Calculated properties

According to DFT-r2SCAN, La12RuIr6 (space group R-3) has a bulk modulus of 62 GPa. According to DFT-r2SCAN, ZrSnGe (space group Cmcm) has a bulk modulus of 104 GPa. According to DFT-r2SCAN, Cs2Na2SnSi11As10P2 (space group Pm) has a bulk modulus of 28 GPa. According to DFT-r2SCAN, HfMn2Al5 (space group I4/mmm) has a bulk modulus of 105 GPa. At the r²SCAN+rVV10 level, TlBi4V5W4O32 (space group P1) shows a bulk modulus of 74 GPa. At the DFT-r2SCAN level, Ti2RuSn (space group F-43m) shows a bulk modulus of 163 GPa. According to r²SCAN+rVV10, Cs3ICl2 (space group P4/mmm) has a bulk modulus of 18 GPa. According to r²SCAN+U+rVV10, TiO2(B) (space group C2/m) has a bulk modulus of 201 GPa. When TiO2 (rutile, P42/mnm) is measured, the bulk modulus is 215 GPa. According to DFT-r2SCAN, Zr5Ge3 (space group P6_3/mcm) has a bulk modulus of 129 GPa. At the DFT-r2SCAN level, NbGaAl2 (space group I4/mmm) shows a bulk modulus of 138 GPa. According to DFT-r2SCAN, Ca3Al2Te2O12 (space group P1) has a bulk modulus of 169 GPa. According to r²SCAN+rVV10, In4Sb3As (space group P-43m) has a bulk modulus of 49 GPa. According to DFT-r2SCAN, huanzalaite (magnesium wolframate) has a bulk modulus of 150 GPa. Measurements on it find a bulk modulus of 160 GPa (wolframite, powder, high-pressure x-ray diffraction). At the DFT-r2SCAN level, Ho2Co2Al (space group Immm) shows a bulk modulus of 89 GPa. According to r²SCAN+U, Ti11SiO24 (space group C2) has a bulk modulus of 200 GPa. According to DFT-r2SCAN, Ga5Al3SiO14 (space group R3) has a bulk modulus of 182 GPa. According to r²SCAN+U, Sr6MgFe2WO14 (space group C2) has a bulk modulus of 131 GPa. At the r²SCAN+rVV10 level, Cu2Te3I2 (space group R-3m) shows a bulk modulus of 30 GPa. At the DFT-r2SCAN level, TaN (space group P63/mmc) shows a bulk modulus of 360 GPa. In experiments on TaN (phase not stated), the bulk modulus is 288 GPa. According to DFT-r2SCAN, SmRuGe (space group Pnma) has a bulk modulus of 124 GPa. At the DFT-r2SCAN level, Nb4WSiB2 (space group I4/mcm) shows a bulk modulus of 250 GPa. According to DFT-r2SCAN, In2MoO6 (space group P321) has a bulk modulus of 163 GPa. At the DFT-r2SCAN level, W4ReSi10 (space group Immm) shows a bulk modulus of 236 GPa. At the r²SCAN+D4 level, Bi3SbS6 (space group P2_1/m) shows a bulk modulus of 38 GPa. According to r²SCAN+rVV10, ReTe3 (space group Im-3) has a bulk modulus of 88 GPa. According to r²SCAN+rVV10, Ba7LaO8 (space group Fm-3m) has a bulk modulus of 86 GPa. At the r²SCAN+rVV10 level, CaPbS2 (space group P4/mmm) shows a bulk modulus of 61 GPa. According to r²SCAN+rVV10, GeSbTe3 (space group R-3) has a bulk modulus of 25 GPa. At the DFT-r2SCAN level, W2NiPt3 (space group P2_1/m) shows a bulk modulus of 301 GPa. At the DFT-r2SCAN level, calcium sulphite (CaSO3) (space group P-3) shows a bulk modulus of 60 GPa. At the r²SCAN+U level, γ-cupric molybdate (space group P-1) shows a bulk modulus of 96 GPa. When CuMoO4 (α, P-1) is measured, the bulk modulus is 67 GPa (powder, second-order Birch-Murnaghan fit, B0' fixed at 4, high-pressure XRD). At the r²SCAN+rVV10 level, AgTaF8 (space group Pbcn) shows a bulk modulus of 24 GPa.